Task: estimate the LAK result for orthorhombic ordered LaCuAs0.75P0.25 (Imm2) (under 6 GPa).
Answer: calculated band gap 0.00 eV

Q: What does evGW0@r2SCAN give for monoclinic Bi3SbSe2Te4 (Pm) (ε_biax = -1% in the (010) plane)?
A: The calculated band gap is 0.45 eV.

Q: What does DFT (LDA) give for tetragonal MgScAl6 (P4/mmm)?
A: The calculated band gap is 0.00 eV.

Q: What does DFT-HSE06 give for orthorhombic ordered SrNi2Mg1.5Zn1.5 (Cmmm)?
A: The calculated band gap is 0.00 eV.

Q: What does DFT-PBEsol give for tetragonal Ti8Co7Ir (I4/mmm) (under 4 GPa)?
A: The calculated band gap is 0.00 eV.

Task: estimate the DFT-HSE06 result for rhombohedral Ba3La3YO9 (R3).
Answer: calculated band gap 4.51 eV

Task: estimate the PBEsol+D3(BJ) result for orthorhombic PbCd4Te5 (Imm2).
Answer: calculated band gap 1.17 eV

Q: What does DFT-PBEsol give for tetragonal Ba2GaO4 (I4/mmm)?
A: The calculated band gap is 0.00 eV.

Task: estimate the GW (G0W0 from r2SCAN) result for Si2H2Cl4 (P21/c) (on the lattice of Ge2H2Cl4).
Answer: calculated band gap 7.38 eV

In the lab, FeNi2Se4 (C2/m) shows a band gap of 0 eV (metallic, no gap).
Task: estimate the BLYP result for monoclinic FeNi2Se4 (C2/m) (two-up, one-down spin sequence).
Answer: calculated band gap 0.00 eV

Q: What does DFT-HSE06 give for triclinic ordered GaInTe2.5Se0.5 (P1)?
A: The calculated band gap is 1.37 eV.

Task: estimate the DFT-PBEsol result for LiZnInSe3 (Cm).
Answer: calculated band gap 1.24 eV

Task: estimate the DFT (LDA) result for PbCd2ZnSe4 (P1) (Cm order with 46% unlike pairs) (remark: doubtful: the gap is so narrow that the bands may be crossed or inverted).
Answer: calculated band gap 0.13 eV

Task: estimate the DFT-HSE06 result for hexagonal Ni7Pd2 (P-62m) (remark: doubtful: the cell isn't fully relaxed).
Answer: calculated band gap 0.00 eV

Task: estimate the vdW-DF3-opt2 result for tetragonal HfScIr2 (P42/mmc) (uniaxially strained by +3.6% along [100], zero transverse strain).
Answer: calculated band gap 0.00 eV

Q: What does DSH give for rhombohedral Sn3SbO4F3 (R3)?
A: The calculated band gap is 4.58 eV.